DFT results

compound & space group & system & method & calculated electronic band gap [eV] & experiment \\
\hline
monoclinic GST225 & Cm & uniaxial strain ∥ [001]: +2% & GGA-PBE & 0.00 & unstrained Ge2Sb2Te5 (amorphous): optical gap = 0.7 eV (approximate) \\
19H-carborundum & - & - & r²SCAN & 2.35 & SiC (phase not stated): band gap = 2.86 eV (indirect) \\
trigonal ordered Ga0.5Al0.5N & P3m1 & P3m1 chemical order, 33% hetero-pairs & PBE0@PBE & 4.52 & - \\
hexagonal tin monocarbide & P63mc & - & HSE06@PBE & 1.60 & - \\
orthorhombic ordered ZnGa1.75Al0.25 & Amm2 & - & LDA & 0.00 & - \\
CuIn4 & I4/mmm & +2% uniaxial strain along [001] & GGA-PBE & 0.00 & - \\
hexagonal CaAu5 & P6/mmm & - & GGA-PBEsol & 0.00 & CaAu5 (AuBe5 type, F-43m): band gap = 0 eV (a metal, no gap) \\
rhombohedral GeSb2Se2Te2 & R-3m & (0001) plane strained biaxially by -1.5% & r²SCAN & 0.00 & - \\
orthorhombic HfNbTiO6 & Imm2 & - & r²SCAN & 0.00 & - \\
trigonal ordered Zn0.875Hg0.125S & P3m1 & - & LDA & 1.84 & - \\
hexagonal KCo2Al9 & P6/mmm & - & GGA-PBEsol & 0.00 & - \\
MoO3 & - & sheet & HSE06@PBE & 3.49 & - \\
trigonal SiC5 & P3m1 & - & HSE06@PBE & 2.40 & - \\
trigonal In2BSb3 & P-3m1 & - & revPBE+D3(BJ) & 0.00 & - \\
trigonal NbSi2C3 & P3m1 & keeping the TiSi2C3 lattice & LDA & 0.00 & - \\
orthorhombic Ba2SrTi3O9 & Cmmm & at a pressure of 10 GPa & GGA-PBE & 1.77 & - \\
wurtzite gallium mononitride & P63mc & - & HSEsol & 2.92 & band gap = 3.44 eV (direct) \\
tetragonal Ir2Cu & I4/mcm & (001) plane strained biaxially by +1% & GGA-PBE & 0.00 & - \\
rhombohedral barium titanium oxide & R3m & (0001) plane strained biaxially by +1.6% & GLLB-SC & 4.74 & BaTiO3 (P4mm): band gap = 3.2 eV (undoped) \\
TiO2-II & Pbcn & -1.5% biaxial strain in the (001) plane, other dimensions held & GFN1-xTB (tight binding) & 2.00 & TiO2 (Pbcn): band gap = 3.18 eV (powder, nanostructure, valence-loss EELS and UV-VIS diffuse reflectance) \\
TiSiC2 & R3m & - & RPBE & 1.31 & - \\
cubic cobalt metal & Fm-3m & (001) plane strained biaxially by +1.2% & r²SCAN & 0.00 & unstrained Co (A1, Fm-3m): band gap = 0 eV (metallic, no gap) \\
tetragonal ThPd2Si2 & I4/mmm & (001) plane strained biaxially by +2.4% & LAK & 0.00 & - \\
orthorhombic ordered Ta0.5Nb0.5N & Imm2 & - & r2SCAN+rVV10 & 0.00 & - \\
Pb3SnTi2O9 & Cmm2 & - & HSE & 3.42 & - \\
trigonal Al2Cu & P-3m1 & uniaxial strain ∥ [1-100]: +0.5% & GGA-PBEsol & 0.00 & unstrained Al2Cu (Al2Cu type, I4/mcm): band gap = 0 eV (a metal, no gap) \\
orthorhombic Ba2SrZr3O9 & Amm2 & keeping the Ba2SrTi3O9 lattice & GGA-PBE & 3.48 & - \\
monoclinic ordered HgS0.25Se0.75 & Pm & - & r²SCAN & 0.00 & - \\
BiSbS3 & - & free-standing 2D crystal & HSE06@PBE & 1.40 & - \\
trigonal ordered Cd0.5Hg0.5Se0.5Te0.5 & P3m1 & (0001) plane strained biaxially by -1% & PBE+D3(BJ) & 0.00 & - \\
rock-salt LiBr & Fm-3m & at 5 GPa & GW (G₀W₀@PBE) & 7.83 & LiBr (Fm-3m) at ambient pressure: band gap = 7.6 eV \\
trigonal strontium disilicide & P-3m1 & - & RPBE & 0.00 & SrSi2 (P4332): band gap = 0.04 eV (polycrystal, electrical transport) \\